RbAlO2 (space group Fd-3m), +2.4% biaxial strain in the (001) plane, other dimensions held by HSE06@PBE => theoretical lowest direct band-gap energy E_dir 4.839 eV
SrSe (space group Fm-3m), on the lattice of CaSe by GW (G₀W₀@PBE) => theoretical lowest direct band-gap energy E_dir 3.600 eV; vs measured: unstrained SrSe (NaCl structure, Fm-3m): smallest direct gap = 4.47 eV (2 K, at X)
W2Mo2Se3STe4, 2D sheet, +0.5% biaxial strain in its plane by r²SCAN => theoretical lowest direct band-gap energy E_dir 1.341 eV
W2S3Se, 2D sheet by LDA => theoretical lowest direct band-gap energy E_dir 1.871 eV
GaAlN2 (space group C2/m) by HSE06@PBE => theoretical lowest direct band-gap energy E_dir 3.462 eV
GaAl2Sb3 (space group I-4m2) by GGA-PBEsol => theoretical lowest direct band-gap energy E_dir 0.682 eV
K4ZnPAs (space group R3m) by r²SCAN => theoretical lowest direct band-gap energy E_dir 1.218 eV
Al4PSb3 (space group Pmm2), +2% biaxial strain in the (001) plane by GGA-PBEsol => theoretical lowest direct band-gap energy E_dir 0.574 eV
Al5P2As3 (space group R3m), +1% biaxial strain in the (0001) plane by PBE+D3(BJ) => theoretical lowest direct band-gap energy E_dir 2.053 eV
KLaHf2O6 (space group Amm2) by r²SCAN => theoretical lowest direct band-gap energy E_dir 4.331 eV
TaNbO5 (space group Pmm2), +3.6% shear strain between [100] and [010] by LDA => theoretical lowest direct band-gap energy E_dir 2.568 eV
Ga4Al4As7Sb (space group Pm) by r²SCAN => theoretical lowest direct band-gap energy E_dir 0.804 eV
33R-SiC by GGA-PBE => theoretical lowest direct band-gap energy E_dir 3.148 eV; vs measured: SiC (cubic, F-43m): smallest direct gap = 6.0 eV (300 K)
SnC (space group P6_3mc), at 8 GPa by GGA-PBEsol => theoretical lowest direct band-gap energy E_dir 1.162 eV
InGaSe2 (space group P63mc), -0.5% biaxial strain in the (0001) plane by HSE06@PBE => theoretical lowest direct band-gap energy E_dir 1.200 eV
WAl2B2 (space group Imm2) by PBE+rVV10L (remark: doubtful: the gap is so narrow that the bands may be crossed or inverted) => theoretical lowest direct band-gap energy E_dir 0.202 eV
YInN2 (space group R-3m), at 4.5 GPa by TASK => theoretical lowest direct band-gap energy E_dir 3.253 eV
WMoSe4 (space group P-6m2) by HSE06@PBE => theoretical lowest direct band-gap energy E_dir 1.819 eV; vs measured: WMoSe4 (alloy, P63/mmc): smallest direct gap = 1.6 eV (80 K, reflectance)
InGa4AlN6 (space group P3m1), -3% uniaxial strain along [0001], other dimensions held by revPBE => theoretical lowest direct band-gap energy E_dir 1.372 eV
In4Te2SeS (space group P3m1), -1% uniaxial strain along [11-20] by r²SCAN+rVV10 => theoretical lowest direct band-gap energy E_dir 0.362 eV
Ta2Mo2O11 (space group R-3m), at 8 GPa by optB86b-vdW => theoretical lowest direct band-gap energy E_dir 2.847 eV
RuO4 (space group C2/c), at 6 GPa by r²SCAN+D3(BJ) => theoretical lowest direct band-gap energy E_dir 2.418 eV
zinc-blende ZnSe (space group F-43m) by GW (G₀W₀@PBE) => theoretical lowest direct band-gap energy E_dir 2.371 eV; vs measured: band gap = 2.7 eV (p-type)
YAl2N3 (space group P-3m1), on the lattice of YSc2N3 by LDA => theoretical lowest direct band-gap energy E_dir 1.491 eV